* TaCo2 intermetallic in Fd-3m: PBEsol (remark: without LO-TO splitting) highest phonon wavenumber at q = 0 (without LO–TO splitting) 375 cm⁻¹
* Ge1 S4 Sn1 in P-3m1: HSEsol theoretical E_gap 1.3 eV
* Ga2 Ge2 Se5 in P-3m1: LDA (remark: doubtful: it includes the strain energy of another functional's geometry) formation energy from the elements -0.3 eV atom⁻¹
* Pt3NiTi2Si2 in Pm: PBEsol theoretical E_gap 0.0 eV
* Co4AgCu3 in I4/mmm: PBE formation energy from the elements 0.3 eV atom⁻¹
* Pt4B3 (platinum boride) in C2/c, in the Co4B3 lattice: PBEsol average DOS within approximately ±0.4 eV of the Fermi level 0.234 states/eV per atom
* BaZrPt4 intermetallic in F-43m: rSCAN (remark: doubtful) average DOS within approximately ±0.2 eV of the Fermi level 0.389 states/eV per atom
* gallium(III) arsenide in P63/mmc: PET-OMAD-S (machine-learned potential) G_VRH 11.48 GPa, Young's modulus E in the Hill approximation 32.80 GPa, energy difference ΔE with respect to the zincblende phase 287.6 meV atom⁻¹, Poisson's ratio (Voigt–Reuss–Hill average) 0.428, aggregate compressional wave velocity V_P 3.797 km/s, transverse sound velocity v_t of the polycrystalline aggregate 1.347 km/s [experimental value: GaAs (F-43m): shear modulus = 46.6 GPa, Poisson's ratio = 0.24, longitudinal speed of sound = 5.2 km/s (293 K), transverse speed of sound = 3.35 km/s (single crystal, 300 K, piezoelectrically active shear mode); GaAs (zincblende, F-43m): Young's modulus = 120 GPa]
* InAl3O6 (indium aluminum oxide) in Pm: LDA (remark: doubtful: it includes the strain energy of another functional's geometry) formation energy from the elements -2.7 eV atom⁻¹
* Br2 K2 P2 Zn3 in Ima2, [001], [100] shear strain component = +3%: RPBE CBM effective mass 0.29 mₑ
* RbAuSe (rubidium gold selenide) in Cmcm: PBE formation energy from the elements -0.8 eV atom⁻¹
* MgCd2ZnS4 (magnesium cadmium zinc sulfide) in I-4: PET-OMAD-S+D3(BJ) (machine-learned potential) lowest q = 0 optical phonon frequency ν_opt (minus sign if imaginary) 58.85 cm⁻¹